Simulation summary

crystal, space group, system, functional, computed VBM–CBM gap [eV], experimental value
Nb6Cr5Ni, Immm, -, HISS, 0.00, -
Ba2BiNbO6, C2/m, -, HSE, 3.12, "Ba2BiNbO6 (double perovskite, R-3): band gap 2.8 eV (film, 300 K, UV-vis-NIR absorption)"
HgZn4Te5, R3m, -, PBE0, 1.92, -
HgZn3S2Se2, Pmm2, -, HSE12s, 1.76, -
SiGe5N8, Pm, -, HSE, 4.23, -
NaSr2Fe2N3, Cc, on the lattice of NaBa2Fe2N3, GGA-PBEsol, 0.25, -
Ta5VPtSb, Pmm2, -, HSE, 0.00, -
HgCoS2, P63/mmc, on the lattice of AuCoS2, DFT-LDA, 0.00, -
Sc5GeTe4, I4/m, sheared by +1.5% between the [100] and [001] axes, r²SCAN, 0.00, -
Ba2ZnSeO6, Fm-3m, -1.2% [001] uniaxial strain, HSEsol, 1.11, -
Fe (iron), Fm-3m, +1.5% axial strain along [111] at fixed cross-section, PBEsol+SOC, 0.00, "unstrained Fe (Im-3m): band gap 0 eV (a metal, no gap)"
Cd2HgS2Te, Cm, -, HSE, 0.98, -
Hf2CN4, P-3m1, +2% isotropic strain within the (0001) plane, HSE, 3.48, -
V3Cr3Ge2, Pmm2, sheared by +1.5% between the [010] and [001] axes, DFT-LDA, 0.00, -
Ca2Ga2O5, Ima2, -2% isotropic strain within the (001) plane, GGA-PBEsol, 2.67, -
K2CdTiO4, I-4, +1.12% shear strain between [001] and [110], r2SCAN+D3(BJ)-ATM, 3.57, -